First-principles data

Formula; Space group; System; experiment; Functional; Calculated bandgap [eV]
tetragonal BaO₃Ti; P4mm; -0.5% uniaxial strain along [100]; unstrained BaO3Ti (perovskite, P4mm): band gap = 3.3 eV (approximate); DFT-HSE06; 3.28
RbNbO3; Amm2; on the lattice of KNbO3; -; DFT-PBEsol; 1.89
ordered PbZr₀.₅Ti₀.₅O₃; Imm2; +1.5% shear strain between [001] and [010]; -; HSE03; 3.59
ordered SrHf₀.₅Zr₀.₅O₃; P4/mmm; -; -; DFT-PBE; 3.53
Au₂BKN₂; I4/mmm; -; -; DFT-PBEsol; 0.00
CdZnSSe; Pmm2; on the lattice of PbZnSSe; Cd0.5Zn0.5S0.5Se0.5 (wurtzite, P63mc): band gap = 2.43 eV (film, 300 K, optical transmission); HSEsol; 1.05
ordered Ge₀.₅Si₂.₅N₄; Pm; -; -; HSE06@PBE; 5.42
Ge₂NiPd; Pmn2₁; -1% uniaxial strain along [001]; -; DFT-PBE; 0.00
Ge₃N₄; P31c; -; -; PBE0@PBE; 4.67
Al₈Co₃Ni₄Rh; P4/mmm; +1.5% shear strain between [110] and [001]; -; DFT-r2SCAN; 0.00
AlBGaN₃; P3m1; -; -; DFT-PBEsol; 2.80
alpha-PbO2-type SnO2; Pbcn; -; SnO2 (Pbcn): band gap = 3.74 eV (film, optical transmission); GW (G0W0 from PBE); 1.98
ε-InSe; P6̄m2; -; band gap = 1.31 eV (4 K, near-band-edge photoluminescence peak); PBE+D3(BJ); 0.32
SnBiSbS4; -; sheet; -; PW91; 0.69
baddeleyite-type NbNO; P21/c; +3% biaxial strain in the (001) plane; NbNO (P21/c): optical gap = 2.1 eV (at an unstated temperature, on a film); DFT-PBE; 1.58
BiI₆Sb; -; 2D sheet; -; PBE+D3(BJ); 2.30